First-principles data

Compound; Space group; Case; Method; Remark; Result; lab value
Si5CGe4; Imm2, #44; ε_biax = +1.5% in the (001) plane, all other strains zero; r2SCAN+rVV10; -; "energy relative to the unstrained cell 5.871 meV/atom; mean in-plane stress, positive in tension 3.279 GPa"; -
Na2TaNbO6; R3, #146; (0001) biaxial strain, ε = -3%; SevenNet-0+D3(BJ) (machine-learned potential); -; lowest optical phonon at the zone centre (negative if imaginary) 107.3 cm⁻¹; -
Mo2SSeTe2; P3m1, #156; (0001) biaxial strain, ε = -2%; r2SCAN+rVV10; -; "lattice constant a 3.317 Å; lattice constant c 13.62 Å; density 7.143 g/cm³; mean distance to the nearest neighbour 2.578 Å; shortest distance from Se to its first shell of neighbours 2.541 Å; longest distance from Se to its first shell of neighbours 2.541 Å"; -
PtCu3Al4; P4/mmm; +3% biaxial strain in the (001) plane; DFT-PBEsol; doubtful; energy relative to the unstrained cell 8.154 meV/atom; -
In4GaP3Sb2; R3m, #160; (0001) biaxial strain, ε = -1.5%; DFT-PBEsol; -; "lattice constant a 4.207 Å; lattice constant c 53.37 Å; density 5.271 g/cm³; mean distance to the nearest neighbour 2.565 Å; shortest distance from Sb to its first shell of neighbours 2.644 Å; longest distance from Sb to its first shell of neighbours 2.808 Å"; -
In3As2Sb; Cm, #8; -; DFT-r2SCAN; -; volume 30.7 Å³/atom; -
ordered MgS0.5Se0.5; P3m1, #156; -; DFT-PBEsol; -; mean electron mass 0.22 m_e; -
wurtzite InP; P63mc; -; WC; -; calculated smallest direct gap 0.598 eV; InP (P63mc): band gap 1.42 eV (nanostructure, 300 K, photoluminescence)
CoFe3B4; Pm, #6; ε_biax = -3.6% in the (010) plane, all other strains zero; MACE-MPA-0 (machine-learned potential); -; "energy relative to the unstrained cell 38.02 meV/atom; mean in-plane stress, positive in tension -24.61 GPa"; -
SnFe3Ge2; P-6m2, #187; spin-restricted; DFT-PBE; doubtful: it includes the strain energy of another functional's geometry; energy relative to the ferromagnetic start 296.4 meV per Fe atom; -
ordered Ga0.75Al0.25As; P-4m2, #115; -; DFT-PBEsol; -; volume 22.7 Å³/atom; -
V3B4; Immm, #71; (010) biaxial strain, ε = +2%; DFT-PBEsol; -; volume 8.6 Å³/atom; unstrained V3B4 (Immm): volume 8.52 Å³/atom (diffraction)
RbCl; Pm-3m, #221; (110) biaxial strain, ε = -1%; DFT-PBE; -; mean electronic relative permittivity 2.716; unstrained RbCl (phase not stated): electronic permittivity 2.2 (from n squared)
Ni3Sn4; C2/m, #12; -; DFT-PBEsol; -; density of states within about 0.2 eV of the Fermi level 0.404 states/eV per atom; -
LaAlZrO5; Amm2; at 6 GPa; DFT-PBEsol; -; volume 14.5 Å³/atom; -
ordered Hf0.5Zr0.5O2; Pc, #7; (001) biaxial strain, ε = -1%; DFT-r2SCAN; -; "hole mass (harmonic mean over directions) 1.965 m_e; energy relative to the unstrained cell 3.612 meV/atom; mean in-plane stress, positive in tension -4.915 GPa"; -